With WC, we obtain for Mg3STe2 (space group Imm2) a calculated minimum vertical band gap of 1.970 eV.

Calculations on LiPt<sub>2</sub>Ru (space group P4/mmm) with HISS yield a calculated band-gap energy of 0.00 eV.

Calculations on GaIn<sub>2</sub>Sb<sub>3</sub> (space group Imm2) with r2SCAN+D3(BJ) (remark: doubtful: it includes the strain energy of another functional's geometry) yield an E<sub>f</sub> of -0.20 eV/atom.

Calculations on AgSrSb (space group P6<sub>3</sub>/mmc) with hybrid DFT (HSE06) yield a calculated band-gap energy of 0.44 eV.

Calculations on Ta<sub>4</sub>Ti (space group R-3m) (-2.4% biaxial strain in the (0001) plane) with DFT-PBEsol yield a volume per atom of 17.0 Å³ per atom.

Calculations on dizirconium silicide (space group I4/mcm) (on the lattice of Zr2Ge) with DFT (r2SCAN) yield a frequency of the lowest Γ-point optical mode (negative values denote imaginary frequencies) of 135.4 cm⁻¹.

With DFT-PBEsol, we obtain for PbSn<sub>2</sub>Si (space group P-6m2) (on the lattice of Sn2GeSi) an average DOS within approximately ±0.2 eV of the Fermi level of 0.225 states/eV per atom.

Calculations on VAu3 (space group Pm-3m) with SevenNet-l3i5 (machine-learned potential) yield a longitudinal acoustic velocity (polycrystalline average) of 3.231 km s⁻¹, a transverse acoustic velocity v<sub>T</sub> in polycrystalline form of 1.425 km s⁻¹ and a θ<sub>D</sub> from elastic constants of 184.2 K.

Calculations on K2AuCuSe2 (space group C2/m) with DFT-PBEsol yield a hole effective mass (harmonic mean over directions) of 0.350 m_0, a Hill shear modulus of 6.77 GPa, an aggregate Young's modulus Y (VRH) of 18.01 GPa, a Poisson's ratio ν<sub>H</sub> in the Hill approximation of 0.330 and a longitudinal acoustic velocity (polycrystalline average) of 2.440 km s⁻¹.

With DFT (r2SCAN), we obtain for LaSr<sub>2</sub>NaSe<sub>4</sub> (space group P2/m) (-0.5% biaxial strain in the (001) plane) an a-axis lattice constant of 7.482 angstrom, a b-axis lattice constant of 4.384 angstrom, a cell parameter along the c axis of 7.571 angstrom, a density ρ of 4.610 g cm⁻³, an avg. NN distance r<sub>NN</sub> of 3.034 angstrom and a minimum first-shell distance around Se of 2.992 angstrom.

Calculations on Mg5S4Te (space group I-4m2) (+2.25% biaxial strain in the (001) plane, other dimensions held) with DFT (r2SCAN) yield a calculated minimum vertical band gap of 2.497 eV.

With PET-OMat-S (machine-learned potential), we obtain for Ni<sub>2</sub>CoRu<sub>3</sub> (space group Pmmm) a B<sub>0</sub> of 240 GPa.

Calculations on NbV2In3 (space group C2/m) with DFT (r2SCAN) (remark: without LO-TO splitting) yield a highest-frequency Γ mode without LO–TO splitting of 236 cm⁻¹.

Calculations on ZnYP (space group P-6m2) with DFT-PBEsol (remark: without LO-TO splitting) yield a highest-frequency Γ mode without LO–TO splitting of 342 cm⁻¹.

Calculations on Ca3Al4Ga2 (space group P-62m) with PBEsol+SOC yield a calculated band-gap energy of 0.00 eV.

Calculations on Ga<sub>2</sub>NiCo (space group P4/mmm) with r2SCAN+rVV10 yield a calculated band-gap energy of 0.00 eV.

With r2SCANh, we obtain for kesterite ZnAg<sub>2</sub>SiS<sub>4</sub> a calculated band-gap energy of 2.81 eV. In the lab, ZnAg2SiS4 (Pc) shows an optical gap of 3.28 eV (at an unstated temperature, by diffuse reflectance spectroscopy).

With DFT (r2SCAN), we obtain for ZnPb<sub>4</sub>S<sub>3</sub>Se<sub>2</sub> (space group I4mm) a volume per atom of 26.4 Å³ per atom.

Calculations on lithium tetraiodoaluminate (space group I-4) with hybrid DFT (HSE06) yield a volume per atom of 43.6 Å³ per atom.

With hybrid DFT (HSE06), we obtain for Pb6CdSTe6 (space group R3m) (-1.5% biaxial strain in the (0001) plane) a frequency of the lowest Γ-point optical mode (negative values denote imaginary frequencies) of 20.16 cm⁻¹.

Calculations on Al<sub>2</sub>Cu<sub>2</sub>Pt (space group Cm) with r2SCAN+rVV10+SOC yield a volume per atom of 13.2 Å³ per atom.

Calculations on AlGaInP<sub>3</sub> (space group P6<sub>3</sub>mc) with HSE12 yield a calculated minimum vertical band gap of 2.165 eV.

Calculations on GaIn3As4 (space group P2/m) with PET-MAD-S 1.6 (machine-learned potential) yield a volume per atom of 22.4 Å³ per atom.

With r2SCANh, we obtain for Al<sub>2</sub>B<sub>3</sub>N<sub>5</sub> (space group Imm2) (at 9 GPa) a calculated minimum vertical band gap of 4.585 eV.